First-principles data

Within PBEsol, CoPtB2 (space group Amm2) (on the lattice of CoNiB2) is found to have a density of states within about 0.2 eV of the Fermi level of 0.344 states/eV per atom and a mean Fermi velocity of 5.021 10⁵ m/s.
Within LDA, HgPbSnSe3 (mercury lead tin selenide) (space group P3m1) is found to have a density of states within about 0.2 eV of the Fermi level of 0.148 states/eV per atom.
Within PBE0-1/3, RbK3SeSO6 (space group P3m1) is found to have a calculated band gap of 7.23 eV.
orthorhombic silicon(IV) sulfide (+3% uniaxial strain along [100]) was studied in optPBE-vdW (remark: without LO-TO splitting), where its top optical phonon equals 594 cm-1. As measured, unstrained SiS2 (bulk chain structure of edge-sharing tetrahedra, Ibam) has a highest zone-centre phonon of 630 cm⁻¹ (Raman).